{"compound": "HfAuLi2", "space_group": "F-43m", "method": "RPA@r²SCAN", "enthalpy of formation [eV atom⁻¹]": -0.12}
{"compound": "InGaAsSb", "space_group": "Pmm2", "system": "[100] axis strained uniaxially by -4.5%", "method": "CAM-B3LYP", "remark": "doubtful: the step to a band edge, which was taken from another method's bands, may not hold here", "calculated E_gap [eV]": 2.44}
{"compound": "CV2", "space_group": "P-3m1", "method": "r2SCAN", "remark": "doubtful", "mean Fermi speed [10⁵ m/s]": 2.316}
{"compound": "ZrPtGe", "space_group": "F-43m", "method": "r2SCAN", "volume per atom [Å^3/atom]": 19.6, "expt.": "ZrPtGe (Pnma): volume = 16.91 Å³/atom (295 K, diffraction)"}
{"compound": "MgMoN2", "space_group": "P6_3/mmc", "system": "[0001] axis strained uniaxially by +1%", "method": "DD-r²SCANH", "calculated Eg (direct) [eV]": 2.292}
{"compound": "Mg3SnS2Te2", "space_group": "P3m1", "system": "at 6 GPa", "method": "vdW-DF3-opt2", "volume per atom [Å^3/atom]": 26.2}
{"compound": "Pb2HfOS3", "space_group": "Immm", "system": "on the lattice of Ba2HfOS3", "method": "HSE06", "calculated E_gap [eV]": 1.58}
{"compound": "YAgO2", "space_group": "P6_3/mmc", "method": "M08-SO", "calculated Eg (direct) [eV]": 6.820}